orthorhombic-I HfO2 (Pbca): calculated and measured properties

Bulk modulus
- calculated, HSE06: 241 GPa
- calculated, r2SCAN: 240 GPa
- experiment: 220 GPa (at room temperature, by x-ray diffraction under pressure)

Volume
- calculated, the RPA on the volume (on r2SCAN's orbitals): 10.93 Å³/atom
- calculated, MACE-MPA-0 (machine-learned potential): 11.74 Å³/atom
- calculated, MACE-MPA-0+D3(BJ) (machine-learned potential): 11.57 Å³/atom
- calculated, r2SCAN: 11.05 Å³/atom
- calculated, CHGNet 0.3.0 (machine-learned potential): 11.7 Å³/atom
- calculated, PET-OMAD-S (machine-learned potential): 10.85 Å³/atom
- calculated, SevenNet-l3i5 (machine-learned potential): 11.69 Å³/atom
- calculated, MS-PBEl: 11.03 Å³/atom
- calculated, HSE06+D3: 10.85 Å³/atom
- calculated, SevenNet-0 (machine-learned potential): 11.65 Å³/atom
- calculated, HSE06: 11.05 Å³/atom
- calculated, PBEsol: 11.3 Å³/atom
- calculated, PBE: 11.47 Å³/atom
- experiment: 11.04 Å³/atom (diffraction)